Computed values

According to DFT (PBEsol), ordered SrHf$_{0.5}$Ti$_{0.5}$Se$_{3}$ [P4mm, #99] (at 1 GPa) has a mean density of states in a window of roughly ±0.2 eV centred on E$_{F}$ of 0.175 states/eV per atom. At the PET-MAD-S 1.6 (machine-learned potential) level, Sr$_{2}$CdAuZn$_{4}$ [Pm, #6] shows a heat of formation of -0.34 eV/atom. According to r2SCAN meta-GGA, ZnRhCl$_{6}$ [R-3, #148] has a mean density of states in a window of roughly ±0.2 eV centred on E$_{F}$ of 0.686 states/eV per atom. According to B3PW91, NaLiMnS$_{2}$ [Cm, #8] has a magnetization M of 0.00 μB per atom. At the r2SCAN meta-GGA level, InAl4BAs6 [Cm] (on the lattice of InAl4BP6) shows a median optical transition energy of 5.077 eV. At the SOGGA level, MgZnBi4Se8 [R3m] shows an electron effective mass of 0.26 m₀. At the r2SCAN meta-GGA level, TaMo$_{15}$ [Pm-3m, #221] ((001)-plane biaxial strain: +1%) shows a mean density of states in a window of roughly ±0.4 eV centred on E$_{F}$ of 0.570 states/eV per atom and a mean in-plane stress (negative in compression) of 5.557 GPa. At the rSCAN level, Sc$_{3}$BiSe$_{2}$ [Immm, #71] shows a mean density of states in a window of roughly ±0.2 eV centred on E$_{F}$ of 0.548 states/eV per atom. According to HSE06 hybrid DFT, LiCuIn2Se2S2 [C2] has a ⟨d⟩ from the In site to its 4 NNs of 2.537 Å. Experimentally, Cu3Ge (Pmmn) has a = 4.2 Å (on the paper's own axes). According to r2SCAN meta-GGA, ε1-Cu3Ge [Pmmn] has a cell parameter a of 4.178 Å, a b lattice parameter of 5.237 Å, a unit cell dimension c of 4.529 Å, a calculated density of 8.824 g/cc, a mean distance to the closest neighbouring atom of 2.570 Å and a minimum first-shell distance around Cu of 2.562 Å. At the DFT (PBEsol) level, BiNbO$_{4}$ [Cmc2$_{1}$, #36] (remark: doubtful) shows an electron effective mass of 0.77 m₀. According to DFT (PBEsol), MnCrP2 [P63/mmc] has a K$_{0}$ of 182 GPa.